## Al5Te6 [C2/m]
LDA results
theoretical band gap: 0.0 eV

## C11b NbSi2
LDA results
density of states within about 0.2 eV of the Fermi level: 0.315 states/eV per atom
mean Fermi velocity: 6.757 10⁵ m/s

## YAuTe2 [P-3m1]
AM05 results
remark: doubtful: the cell is unstable against strain in DFT
elastic constant C44: 19.67 GPa
Poisson's ratio (Hill average): 0.381
longitudinal speed of sound in a polycrystal: 3.371 km/s
transverse speed of sound in a polycrystal: 1.479 km/s
elastic Debye temperature: 165.5 K

## MoRu4Co3 [Cmm2]
OFR2 results
density of states within about 0.2 eV of the Fermi level: 1.018 states/eV per atom
spin polarisation near the Fermi level: -3.03 %
largest spin moment on one atom: 0.939 μB

## PdCo2Pt5Ni2 [P2/m, monoclinic]
SevenNet-0 (machine-learned potential) results
energy of formation: -0.1 eV per atom

## CuCrTe2 [R-3m, rhombohedral], external pressure of 2 GPa
r2SCAN results
volume: 26 Å³ per atom

## LaMnSbO6 [P312, trigonal], -1% (0001) biaxial strain
rVV10+U results
net moment: 0.3 μB per atom

## C15H7Cl2N4O2 [P21/c, monoclinic]
rVV10 results
lowest optical phonon at the zone centre (negative if imaginary): 25.97 cm⁻¹

## CaPb2Te3 [I4/mmm, tetragonal]
MS2 results
volume: 33 Å³ per atom

## AgIn3As2S2 [P-4m2, tetragonal]
PBEsol results
bulk modulus: 60 GPa

## PdTi [Pm-3m, cubic], external pressure of 16 GPa
PBEsol results
volume: 14 Å³ per atom
experimental value: PdTi (Pm-3m) at ambient pressure: volume 16.08 Å³/atom (diffraction)

## Ta2MoGe2Si4 [C2, monoclinic], external pressure of 6 GPa
r2SCAN results
volume: 14 Å³ per atom

## B2 YbZn [Pm-3m, cubic]
r2SCAN results
remark: doubtful
volume: 22 Å³ per atom
experimental value: volume 23.90 Å³/atom (diffraction)

## Pd6AuCu [P4/mmm], +1.2% uniaxial strain along [001]
r2SCAN results
lattice constant a: 3.886 Å
lattice constant c: 7.875 Å
density: 12.55 g/cm³
mean distance to the nearest neighbour: 2.718 Å
shortest distance from Cu to its first shell of neighbours: 2.708 Å
longest distance from Cu to its first shell of neighbours: 2.748 Å

## TiMo2SnS8 [P2/m, monoclinic], external pressure of 4 GPa
r2SCAN+rVV10 results
lattice constant a: 5.855 Å
lattice constant b: 3.357 Å
lattice constant c: 11.03 Å
density: 4.710 g/cm³
mean distance to the nearest neighbour: 2.424 Å
mean distance from the Ti site to its 6 nearest neighbours: 2.405 Å

## IrRh3Pt12 [Imm2, orthorhombic]
PBEsol results
density of states within about 0.4 eV of the Fermi level: 1.572 states/eV per atom